Simulation summary

r2SCAN+rVV10 gives Nd11As12Se11 (space group Pm) an energy of formation of -1.63 eV/atom.
r2SCAN predicts that Zn7Cu4PdRh4Ge2 (space group P4/mmm) has an energy of formation of -0.33 eV/atom.
r2SCAN predicts that Pd3Co2Fe (space group P4/mmm) has an energy of formation of -0.07 eV/atom.
r2SCAN+rVV10 gives Sn7Ga31TcSb16AsTe8 (space group Cm) an energy of formation of -0.16 eV/atom.
r2SCAN+rVV10 predicts that ε-indium(II) selenide has an energy of formation of -0.65 eV/atom. In experiments on InSe (R3m), the formation enthalpy is -118 kJ/mol (at 298 K).
r2SCAN+rVV10 predicts that HgBe2Te3 (space group Pmn21) has an energy of formation of -0.33 eV/atom.
r2SCAN gives Ba2Sr3O9 (space group C2/m) an energy of formation of -2.19 eV/atom.
r2SCAN gives LiAlC (space group Pnma) an energy of formation of -0.23 eV/atom.